Calculated properties

- rhombohedral BiAgPCl (R3m, #160), nanosheet, 1L nanosheet: r²SCAN+D3(BJ) cleaving energy 0.92 J m⁻²
- trigonal K2Sb2ZrS6 (P-3, #147), neutral S-on-Sb antisite defect, 33-atom supercell: DFT-PBE net spin magnetic moment per cell 1 μ_B, maximum local spin moment 0.170 μ_B
- CaCo2P2 (I4/mmm), (100) surface, 5.7 Å film: CHGNet 0.3.0 (machine-learned potential) surface energy σ 0.97 J m⁻²
- W2Ag (P-3m1), (11-20) surface, 4.6 Å film: DFT (r2SCAN) E_vac − E_F 4.93 eV
- monoclinic Y2La2N3F3 (Pm, #6): PET-MAD-S 1.6 (machine-learned potential) V/N 16.9 Å³/atom
- ScCoSi (Pnma), (010) surface, 5.9 Å film: DFT (LDA) E_vac − E_F 4.40 eV
- TiNbCN (P4/mmm), neutral Ti-on-Nb antisite, 32-atom cell: DFT-PBE average outward movement of the atoms coordinating the defect site -0.026 Å, greatest distance moved by any host atom 0.028 Å
- orthorhombic ordered CdSe0.5Te0.5(100) slab (Pmn21, #31), film 4.4 angstroms in thickness: PBE0@PBE calculated electronic band gap 3.65 eV
- 2H-MoTe2 (P63/mmc, #194): HSE06@PBE calculated smallest direct gap 1.506 eV [experiment: smallest direct gap 1.06 eV (spectroscopic ellipsometry)]
- tetragonal Pt3Co2Fe(110) slab (P4/mmm, #123), film 7.5 angstroms in thickness: DFT-PBEsol total magnetic moment per atom 1.32 μB/atom
- cubic Co21Mn2B6 (Fm-3m, #225), Fe atom occupying a Co lattice site (12-fold site), on 1 of 21 sublattice sites: MACE-MPA-0 (machine-learned potential) substitution energy -0.04 eV
- orthorhombic PtZrSi(010) slab (Pnma, #62), film 5.9 angstroms in thickness: SCAN (remark: doubtful: it includes the strain energy of another functional's geometry) surface energy σ 2.46 J m⁻²